Computed values

We ran r²SCAN on Al2 In3 P1 Sb4 (space group C2, no. 5) (-1.5% biaxial strain parallel to (001)) and found that its computed minimum direct band gap is 0.991 eV.
When Al4 Si1 Sn1 Te2 (space group I-4, no. 82) (+1% biaxial strain parallel to (001)) is calculated with SOGGA11-X, the computed minimum direct band gap is 3.131 eV.
We ran HSE on Al1 In3 N5 Sc1 (space group Imm2, no. 44) (+3% biaxial strain parallel to (001)) and found that its computed minimum direct band gap is 1.619 eV, its E_strained − E_unstrained is 10.73 meV per atom and its average in-plane stress (tensile positive) is 3.906 GPa.
We ran HSE on O8 Pb1 S2 (space group C2/m, no. 12) and found that its computed minimum direct band gap is 2.470 eV and its median ħω of optical transitions is 9.629 eV.
When Mg3 N4 W1 (space group C2/m, no. 12) (-0.5% biaxial strain parallel to (001)) is calculated with HSE, the computed minimum direct band gap is 3.679 eV, the hole eff. mass (directional harmonic avg.) is 0.767 m_0, the E_strained − E_unstrained is 0.311 meV per atom and the average in-plane stress (tensile positive) is -0.676 GPa.
When C1 Ge4 Si1 Sn4 (space group P1, no. 1) (at p = 2 GPa) is calculated with HSE, the computed minimum direct band gap is 0.646 eV.
We ran HSE12s on AgC2N3 (space group Pnma) and found that its computed minimum direct band gap is 5.270 eV.
We ran sX-LDA on B-V2O5 (space group C2/c, no. 15) and found that its computed minimum direct band gap is 2.643 eV. Experimentally, V2O5 (Pmmn) has a smallest direct gap of 2.3 eV (powder, diffuse reflectance).